First-principles data

| formula | space group | case | measured | method | remark | result |
|---|---|---|---|---|---|---|
| ordered TaAs0.5P0.5 | P-6m2, No. 187 | - | - | PET-MAD-S 1.6 (machine-learned potential) | without LO-TO splitting | highest Γ-point phonon frequency 388 cm-1 |
| rhombohedral Al4C3 | R-3m, No. 166 | under 4 GPa pressure | - | PBEsol | - | volume change -2.283 % |
| Al2CuRh | P4/mmm, No. 123 | - | - | PBE | - | θD^el 432.8 K |
| C54 NbSi2 | Fddd | - | - | PBEsol | - | electron-phonon coupling constant λ 0.367; 300 K electron mean free path 8.273 nm |
| LiScS2 | R-3m | at 8 GPa | - | PBEsol | without LO-TO splitting | highest Γ-point phonon frequency 398 cm-1 |
| GaLaO3 | R-3c, No. 167 | cell parameters taken from LaAlO3 | unstrained GaLaO3 (Pnma): band gap = 4.4 eV | PBEsol | - | theoretical band gap 4.44 eV |
| HgBeS2 | P3m1, No. 156 | - | - | LDA | - | enthalpy of formation -0.60 eV per atom |
| zincblende CdSe | F-43m, No. 216 | -1% biaxial strain parallel to (001) | - | PET-OMAD-S (machine-learned potential) | - | energy relative to the unstrained structure 0.733 meV atom⁻¹; direction-averaged in-plane stress σip (positive for tension) -0.418 GPa |
| GaPdLi2 | F-43m, No. 216 | - | - | LAK | - | density of states within about 0.2 eV of the Fermi energy 0.353 states/eV per atom; mean Fermi speed 8.996 10⁵ m/s |
| NaCl-type BaSe | - | - | - | LDA | - | Poisson's ratio (Hill) 0.269; aggregate compressional wave velocity VP 3.824 km/s; transverse sound velocity vt of the polycrystalline aggregate 2.151 km/s; θD^el 219.5 K |
| wurtzite BeTe | - | - | - | r2SCAN | - | volume 22.7 Å^3/atom |
| α-Mg3Sb2 | - | - | shear modulus = 15.7 GPa (resonant ultrasound spectroscopy), Young's modulus = 41 GPa (approximate value) | PET-OMAD-S (machine-learned potential) | - | G_Hill 19.36 GPa; Young's modulus (Voigt–Reuss–Hill average) 50.85 GPa; elastic tensor component C11 77.76 GPa; elastic tensor component C12 40.66 GPa; elastic tensor component C13 24.52 GPa; elastic tensor component C33 75.05 GPa |